Simulation summary

We ran PET-MAD-S 1.6 (machine-learned potential) on GeNbSi2C3Sn [Cm] (at the lattice parameters of GePbSi2C3Sn) (remark: without LO-TO splitting) and found that its highest optical phonon frequency at Γ is 644 cm⁻¹.
We ran SevenNet-l3i5 (machine-learned potential) on ZrMg2O4 [Pbam] (remark: without LO-TO splitting) and found that its highest optical phonon frequency at Γ is 667 cm⁻¹.
When Li9NSe3 [Pm-3m] is calculated with PET-OMat-S (machine-learned potential) (remark: without LO-TO splitting), the highest optical phonon frequency at Γ is 538 cm⁻¹.
When AgPdC4N4 [Cmcm] is calculated with rVV10 (remark: without LO-TO splitting), the highest optical phonon frequency at Γ is 2189 cm⁻¹.
When Tl2Au2Se3S [Amm2] is calculated with PET-OMat-S (machine-learned potential) (remark: without LO-TO splitting), the highest optical phonon frequency at Γ is 298 cm⁻¹.
We ran GGA-PBEsol on ordered TaSi0.5Ge0.5 [P2/m] (remark: without LO-TO splitting) and found that its highest optical phonon frequency at Γ is 377 cm⁻¹.
We ran r²SCAN on Mn2OSe [I-42d] (at the lattice parameters of Zn2OSe) (remark: without LO-TO splitting) and found that its highest optical phonon frequency at Γ is 540 cm⁻¹.
We ran DFT-LDA on open-framework silicon (Si24) ((010) plane strained biaxially by +0.5%) (remark: without LO-TO splitting) and found that its highest optical phonon frequency at Γ is 529 cm⁻¹. Measurements on unstrained Si (Fd-3m) find a highest zone-centre phonon of 520 cm⁻¹ (Raman scattering).
We ran GGA-PBEsol on PbCs2Br4 [C2/m] ((010) plane strained biaxially by +2%) (remark: without LO-TO splitting) and found that its highest optical phonon frequency at Γ is 121 cm⁻¹.
When MoSi2-type AlAu2 ((110) plane strained biaxially by +3%) is calculated with GGA-PBEsol (remark: without LO-TO splitting), the highest optical phonon frequency at Γ is 249 cm⁻¹.
We ran MACE-MPA-0 (machine-learned potential) on Hf3SiC [Pm-3m] (remark: without LO-TO splitting) and found that its highest optical phonon frequency at Γ is 362 cm⁻¹.
We ran GGA-PBEsol on Nb2LiKO6 [R3m] (remark: without LO-TO splitting) and found that its highest optical phonon frequency at Γ is 913 cm⁻¹.
We ran PBEsol0 on BaYCuSe3 [Cmcm] (remark: without LO-TO splitting) and found that its highest optical phonon frequency at Γ is 212 cm⁻¹.
When Cu2PtCa [R3m] is calculated with GGA-PBEsol (remark: without LO-TO splitting), the highest optical phonon frequency at Γ is 247 cm⁻¹.
We ran HSE on TiNH [F-43m] (remark: without LO-TO splitting) and found that its highest optical phonon frequency at Γ is 1154 cm⁻¹.
When PdPt3 [Pm-3m] (at the lattice parameters of Pt3Ag) is calculated with GGA-PBEsol (remark: without LO-TO splitting), the highest optical phonon frequency at Γ is 197 cm⁻¹.
We ran r²SCAN on MgCaCs2I2Br4 [I4/mmm] (remark: without LO-TO splitting) and found that its highest optical phonon frequency at Γ is 224 cm⁻¹.
When Ir6TiHfSc4 [C2/m] (+1% biaxial strain in (100), no Poisson relaxation) is calculated with r²SCAN (remark: without LO-TO splitting), the highest optical phonon frequency at Γ is 286 cm⁻¹.
We ran r²SCAN on ordered Sn0.2Ge0.6Si0.2 [Imm2] (remark: without LO-TO splitting) and found that its highest optical phonon frequency at Γ is 437 cm⁻¹.
We ran PET-OMAD-S+D3(BJ) (machine-learned potential) on rhombohedral arsenic(III) telluride ((0001) plane strained biaxially by +1.6%) (remark: without LO-TO splitting) and found that its highest optical phonon frequency at Γ is 187 cm⁻¹. In the lab, unstrained As2Te3 (R-3m) shows a highest zone-centre phonon of 198.3 cm⁻¹ (powder, 295 K, Raman scattering).
We ran HSE12s on NiCaC [P42/mmc] (remark: without LO-TO splitting) and found that its highest optical phonon frequency at Γ is 816 cm⁻¹.
We ran MACE-MPA-0 (machine-learned potential) on PtSrGe2 [R-3m] (remark: without LO-TO splitting) and found that its highest optical phonon frequency at Γ is 165 cm⁻¹.
When PbHf3 [Cmcm] is calculated with GGA-PBEsol (remark: without LO-TO splitting), the highest optical phonon frequency at Γ is 145 cm⁻¹.
We ran r²SCAN on IrRbS2 [R-3m] (at the lattice parameters of KIrS2) (remark: without LO-TO splitting) and found that its highest optical phonon frequency at Γ is 361 cm⁻¹.
We ran DFT-LDA on Pb4GeSn3 [Cmm2] (remark: without LO-TO splitting) and found that its highest optical phonon frequency at Γ is 196 cm⁻¹.
When Li5Ni [P-62m] is calculated with HSE (remark: without LO-TO splitting), the highest optical phonon frequency at Γ is 428 cm⁻¹.
We ran GGA-PBEsol on GaAgMg6 [I4/mmm] (remark: without LO-TO splitting) and found that its highest optical phonon frequency at Γ is 243 cm⁻¹.
We ran DFT-LDA on Li4HF3 [Pm-3m] (remark: without LO-TO splitting) and found that its highest optical phonon frequency at Γ is 1004 cm⁻¹.
We ran HSE06+D3 on Mo2SSe2Te [Pm] ((001) plane strained biaxially by -1%) (remark: without LO-TO splitting) and found that its highest optical phonon frequency at Γ is 426 cm⁻¹.
When alpha-PbO2-type germanium oxide (+3% shear, axes [010] and [100]) is calculated with GGA-PBEsol (remark: without LO-TO splitting), the highest optical phonon frequency at Γ is 788 cm⁻¹. Experiment gives unstrained GeO2 (rutile-type, P42/mnm) a highest zone-centre phonon of 873 cm⁻¹ (300 K, micro-Raman spectroscopy).
When SrTi2Ir3 [P4/mmm] is calculated with r²SCAN (remark: without LO-TO splitting), the highest optical phonon frequency at Γ is 337 cm⁻¹.
When CuAg2Mg [I4/mmm] ((110) plane strained biaxially by -2.4%) is calculated with EAM (force field) (remark: without LO-TO splitting), the highest optical phonon frequency at Γ is 333 cm⁻¹.